Computed values

Q: What does r2SCAN meta-GGA give for Ag2CuSiTe4 [I-42m, tetragonal] (+3% strain along the [001] axis, no transverse cell relaxation)?
A: The lowest zone-center optical phonon frequency (negative if imaginary) is 48.09 cm-1.

Q: What does HSE06 hybrid DFT give for TiNbV4 [F-43m]?
A: The theoretical electronic band gap is 0.0 eV.

Task: estimate the SCAN+rVV10 result for Pt2CuIn [Pmmm, orthorhombic].
Answer: formation enthalpy -0.4 eV per atom

Q: What does r2SCAN+SOC give for Y4Rh4Pb3Si [I4mm, tetragonal]?
A: The DOS within ~0.4 eV of E_F is 0.668 states/eV per atom and the enthalpy of mixing ΔH_mix from the P4/nmm end members YRhSi and YRhPb is 38.69 meV atom⁻¹.

Q: What does optB88-vdW give for MgNbIrZn [F-43m] (remark: without LO-TO splitting)?
A: The top zone-centre optical mode is 293 cm-1.

Q: What does r2SCAN meta-GGA give for Zn3PCl2I [Pm, monoclinic]?
A: The mean atomic volume is 26 Å³ per atom.

Q: What does DFT (PBEsol) give for orthorhombic CsPbBr3 [Pnma] (+1.2% uniaxial strain along [100])?
A: The theoretical electronic band gap is 2.8 eV.

Task: estimate the HSE06+D3 result for HfZrS2Se2 [Cm, monoclinic] (ε_[010] = +1%, uniaxial).
Answer: theoretical electronic band gap 1.3 eV

Q: What does HSE06 hybrid DFT give for MgZrIrIn [F-43m, cubic] ((001)-plane biaxial strain: -1.5%)?
A: The theoretical electronic band gap is 1.1 eV.

Q: What does DFT-LDA give for HfNbCN [R3m, rhombohedral]?
A: The in-plane ρ_0 × λ (⊥ c) is 7.778 10⁻¹⁶ Ω m² and the c-axis resistivity–mean free path product is 13.47 10⁻¹⁶ Ω m².

Task: estimate the MS0 result for Sn2Cd2SeTe3 [Pm, monoclinic].
Answer: formation enthalpy -0.3 eV per atom

Q: What does DFT (PBEsol) give for K2HfWO6 [Fm-3m, cubic]?
A: The mean atomic volume is 13 Å³ per atom.

Task: estimate the DFT (PBEsol) result for Rb4K2OTe2 [I4/mmm, tetragonal].
Answer: longitudinal wave speed c_L in a polycrystal 2.632 km s⁻¹, shear sound speed (polycrystalline) 1.560 km s⁻¹ and Debye temperature Θ_D from the average sound velocity 156.8 K

Q: What does rVV10 give for Bi2S2BrI [Pmm2, orthorhombic] (remark: doubtful: it relaxed to a cell whose proportions differ from the given one's by over 8%)?
A: The mean atomic volume is 33 Å³ per atom.

Q: What does r2SCAN meta-GGA give for MgNbRuIr [F-43m, cubic]?
A: The longitudinal wave speed c_L in a polycrystal is 5.823 km s⁻¹, the shear sound speed (polycrystalline) is 3.248 km s⁻¹ and the Debye temperature Θ_D from the average sound velocity is 434.5 K.

Task: estimate the AM05 result for CaNiF6 [R-3, rhombohedral].
Answer: mean atomic volume 14 Å³ per atom

Task: estimate the DFT (PBEsol) result for YCo2SiAs [I4mm, tetragonal].
Answer: DOS within ~0.2 eV of E_F 0.704 states/eV per atom, DOS spin polarization near E_F 30.02 % and maximum site-projected spin moment 0.386 μB

Q: What does PET-OMAD-S (machine-learned potential) give for MgZnCd2Te4 [Pm, monoclinic]?
A: The formation enthalpy is -0.5 eV per atom.

Q: What does MACE-MPA-0+D3(BJ) (machine-learned potential) give for SiBr2Cl [C2/m] (at 2 GPa) (remark: without LO-TO splitting)?
A: The top zone-centre optical mode is 613 cm-1.

Task: estimate the HSE06 hybrid DFT result for MnPd3O6 [Cmmm, orthorhombic].
Answer: formation enthalpy -0.7 eV per atom

Task: estimate the r2SCAN+D3(BJ) result for Na3Cd2Cl7 [I4/mmm].
Answer: electron band mass 0.48 mₑ

Task: estimate the r2SCAN meta-GGA result for Rh [P6_3/mmc, hexagonal].
Answer: in-plane ρ_0 × λ (⊥ c) 4.359 10⁻¹⁶ Ω m² and c-axis resistivity–mean free path product 3.447 10⁻¹⁶ Ω m²

Task: estimate the r2SCAN meta-GGA result for Sr2TaNO3 [Cmcm, orthorhombic] ((010)-plane biaxial strain: -2.4%).
Answer: lattice constant a 12.20 angstrom, length of lattice vector b 5.887 angstrom, cell parameter along the c axis 5.581 angstrom, density ρ 6.928 g/cm³, mean nearest-neighbour distance 2.112 angstrom and shortest center-to-vertex distance in the Sr coordination polyhedron 2.385 angstrom

Q: What does r2SCAN meta-GGA give for NaCaLaF6 [P3, trigonal] ((0001)-plane biaxial strain: -3%, cell clamped out of plane)?
A: The mean nearest-neighbour distance is 2.264 angstrom, the shortest center-to-vertex distance in the Na coordination polyhedron is 2.227 angstrom and the maximum distance from Na to its first-shell neighbors is 2.265 angstrom.

Task: estimate the SevenNet-l3i5 (machine-learned potential) result for CsKBe2Br6 [Cm] (-0.75% biaxial strain in the (100) plane).
Answer: strain energy per atom 0.286 meV atom⁻¹ and avg. in-plane stress (+ = tension) -0.177 GPa

Task: estimate the rVV10 result for Hf2ZrTe3S2Se [Cm, monoclinic].
Answer: DOS within ~0.4 eV of E_F 0.230 states/eV per atom and enthalpy of mixing ΔH_mix from the Cm end members Hf2ZrS5Se and Hf2ZrTe5Se 12.29 meV atom⁻¹

Q: What does DFT (PBEsol) give for CsSnS3 [P-1, triclinic]?
A: The direction-averaged optical dielectric constant is 5.003 and the zero-frequency electronic refractive index (directional average) is 2.237.

Q: What does LC-ωPBE give for K3RbAg2Bi2 [Pm]?
A: The theoretical direct band gap is 5.528 eV, the shear modulus (VRH average) is 9.32 GPa, the Young's modulus (Voigt–Reuss–Hill average) is 23.91 GPa, the isotropic Poisson ratio (VRH) is 0.283, the longitudinal wave speed c_L in a polycrystal is 2.537 km s⁻¹ and the shear sound speed (polycrystalline) is 1.396 km s⁻¹.

Task: estimate the DFT (PBEsol) result for YAgTe2 [P-42_1m, tetragonal] (remark: without LO-TO splitting).
Answer: top zone-centre optical mode 177 cm-1

Task: estimate the MACE-MPA-0+D3(BJ) (machine-learned potential) result for InCl3 [R-3, rhombohedral] (at p = 3 GPa).
Answer: lowest zone-center optical phonon frequency (negative if imaginary) 68.87 cm-1

Q: What does HSE06+D3(BJ) give for OsHBr6 [C2/m, monoclinic] (at p = 4 GPa)?
A: The theoretical electronic band gap is 1.0 eV.

Task: estimate the r2SCAN meta-GGA result for RbIO3 [Pmn21] (on the lattice of CsIO3).
Answer: theoretical electronic band gap 3.5 eV
Experimentally, unstrained RbIO3 (R3m) has a band gap of 4.0 eV (powder).